Calculated properties

orthorhombic Zr3Ni4Ge4 (Immm, #71); LDA (remark: doubtful: it includes the strain energy of another functional's geometry); formation energy -0.8 eV per atom
rhombohedral CaSnC2O6 (R-3, #148); HSE06; formation energy -1.8 eV per atom
monoclinic ordered Ga0.4Sc0.6N (C2/m, #12), (010)-plane biaxial strain: +3%, cell clamped out of plane; PBEsol; computed band gap 1.1 eV
In6WO12 (R-3), +2.4% uniaxial strain along [0001]; r²SCAN; lattice constant a 9.464 Å; lattice constant c 9.188 Å; density 7.443 g/cm³; mean distance to the nearest neighbour 2.020 Å; shortest distance from In to its first shell of neighbours 2.069 Å; longest distance from In to its first shell of neighbours 2.308 Å; vs experiment: unstrained In6WO12 (R-3): a = 9.494, c = 8.952 Å
LuSc3Ru6Ni2 (R3m); PET-OMat-S (machine-learned potential); shear modulus (Hill average) 53.30 GPa; Young's modulus (Hill average) 145.1 GPa; elastic constant C11 256.5 GPa; elastic constant C12 179.9 GPa; elastic constant C13 108.3 GPa; elastic constant C33 269.7 GPa
tetragonal MgNiN (P4/mmm, #123); vdW-DF2; mean Fermi velocity 2.854 10⁵ m/s; shear modulus (Hill average) 59.55 GPa; Young's modulus (Hill average) 153.3 GPa; elastic constant C11 179.6 GPa; elastic constant C12 50.84 GPa; elastic constant C13 67.74 GPa
Ce2CuRh5B2 (I4/mmm); r²SCAN; magnetic moment 0.1 μB per atom
tetragonal Ti2Co2Ag (P4/mbm, #127), constrained to the Hf2Co2Ag lattice; PET-OMat-S (machine-learned potential); shear modulus (Hill average) 29.36 GPa; Young's modulus (Hill average) 77.64 GPa; elastic constant C11 109.4 GPa; elastic constant C12 64.38 GPa; elastic constant C13 51.61 GPa; elastic constant C33 103.0 GPa
orthorhombic Cu2CdSnSe4 (Aem2, #39); r²SCAN; formation energy -0.4 eV per atom
orthorhombic Ta6W5Nb (Immm, #71); PBEsol; density of states within about 0.4 eV of the Fermi level 0.848 states/eV per atom
tetragonal USbSe (P4/nmm, #129); PBEsol; magnetic moment 0.9 μB per atom; vs experiment: saturation moment per atom 0.56 μB (5 K, spontaneous moment from easy-axis magnetisation)
Sr2CaPBi (P4/mmm); HSE06; computed band gap 0.3 eV